Compound & Symmetry & System & Functional & Calculated band gap Eg [eV] & experimental value \\
\hline
orthorhombic Al2AsSb & Pmn21, No. 31 & -4.5% [010] uniaxial strain, lateral dimensions fixed & DFT (PBE) & 0.81 & - \\
monoclinic F2Ge2O & C2/m, No. 12 & (001)-plane biaxial strain: -1% & vdW-DF-cx & 3.03 & - \\
tetragonal INaSiSr2 & P4mm, No. 99 & applied [100]–[001] shear of +2.25% & vdW-DF-C09 & 0.00 & - \\
orthorhombic AlIn3P2Sb2 & Cmm2, No. 35 & under 3 GPa & hybrid DFT (HSE06) & 0.92 & - \\
Ba2ZrSnO6 & P4/mmm & +1.5% uniaxial strain along [001] & HSE06@PBE & 3.83 & unstrained BaZr0.5Sn0.5O3 (alloy, Pm-3m): band gap = 4.2 eV (UV-vis diffuse reflectance at room temperature) \\
tetragonal K2NbO6Ta & P4/mmm, No. 123 & applied [100]–[001] shear of +2.4% & HSE06@PBE & 3.48 & unstrained KTa0.5Nb0.5O3 (alloy): band gap = 3.6 eV \\
rhombohedral Ge3O12Pb3W & R3, No. 146 & - & DFT (PBEsol) & 3.63 & - \\
rhombohedral Al2AsIn2P3 & R3m, No. 160 & (0001)-plane biaxial strain: -1.2% & RPBE & 1.40 & - \\
B1 aluminum nitride & - & - & hybrid DFT (HSE06) & 6.09 & AlN (phase not stated): band gap = 6.2 eV (extrapolated to 0 K, Varshni fit) \\
hexagonal Al2SSe & P-6m2, No. 187 & cell parameters taken from Ga2SeS & hybrid DFT (HSE06) & 1.84 & - \\
monoclinic Ge3N8Si3 & Pm, No. 6 & - & HSE06@PBE & 4.42 & - \\
monoclinic Al2AsGa2N3 & Cm, No. 8 & (010)-plane biaxial strain: +2% & DFT (LDA) & 0.00 & - \\